First-principles data

* KLiZnTe<sub>2</sub> (Cm, No. 8): vdW-DF-C09 volume per atom 29 Å3/atom
* ScGaCO (P63mc): MS0 volume per atom 12 Å3/atom
* BaCaAuP (F-43m, No. 216): r2SCAN meta-GGA volume per atom 27 Å3/atom
* YAlN2 (P3m1): AM05 volume per atom 14 Å3/atom
* LaCu<sub>2</sub>BiO<sub>2</sub>Se<sub>2</sub> (P4mm, No. 99), (100) biaxial strain, ε = +1%: MACE-MPA-0 (machine-learned potential) volume per atom 18 Å3/atom
* V<sub>3</sub>Cr<sub>4</sub>W<sub>5</sub> (Imm2, No. 44): r2SCAN+rVV10 volume per atom 14 Å3/atom
* AuCu<sub>4</sub>InSn<sub>2</sub> (Pmm2, No. 25): r2SCAN meta-GGA volume per atom 18 Å3/atom
* Ag<sub>2</sub>MgGeSe<sub>2</sub>Te<sub>2</sub> (C2, No. 5): DFT (PBEsol) volume per atom 28 Å3/atom
* Mg<sub>2</sub>ZnSeTe<sub>2</sub> (I-4m2, No. 119): HSE06 hybrid DFT volume per atom 30 Å3/atom
* antiperovskite Sr<sub>3</sub>NSb (Pm-3m, No. 221): SCAN volume per atom 28 Å3/atom
* BaMgAu (P-6m2): DFT (PBEsol) volume per atom 30 Å3/atom
* YGaOSe<sub>2</sub> (P4/nmm, No. 129): r2SCAN meta-GGA volume per atom 19 Å3/atom
* CuNiO<sub>2</sub> (C2/m, No. 12): r2SCAN meta-GGA (remark: doubtful) volume per atom 10 Å3/atom
* Ca2NH (P-3m1): DFT (PBEsol) volume per atom 16 Å3/atom [observed: Ca2NH (Fd-3m): volume = 16.28 Å³/atom (293 K, diffraction)]
* Sn<sub>3</sub>Ge<sub>8</sub>Pb (P3m1, No. 156), (11-20) biaxial strain, ε = -0.75%: rVV10 volume per atom 29 Å3/atom
* Hg<sub>2</sub>CdSeTe<sub>2</sub> (Cm, No. 8): r2SCAN meta-GGA volume per atom 33 Å3/atom
* copper(I) phosphate (Cu<sub>3</sub>PO<sub>4</sub>) (P-43m, No. 215): r2SCAN meta-GGA volume per atom 11 Å3/atom
* ScCdAu<sub>4</sub> (F-43m, No. 216): mBEEF volume per atom 19 Å3/atom
* NbAg<sub>2</sub>Au (I4/mmm, No. 139): HSE06 hybrid DFT volume per atom 17 Å3/atom
* LaZnAuAg (R3m, No. 160): HSE03 volume per atom 23 Å3/atom
* Na<sub>4</sub>SeS (P4/mmm, No. 123): TPSS volume per atom 25 Å3/atom
* 2H-gallium arsenide: r2SCAN meta-GGA volume per atom 23 Å3/atom [observed: GaAs (F-43m): volume = 22.59 Å³/atom (diffraction)]
* CaYC<sub>4</sub> (Cmmm, No. 65), +3% uniaxial strain parallel to [001]: DFT (PBEsol) volume per atom 14 Å3/atom
* Rb<sub>3</sub>OI (Pm-3m, No. 221): HSE06 hybrid DFT volume per atom 35 Å3/atom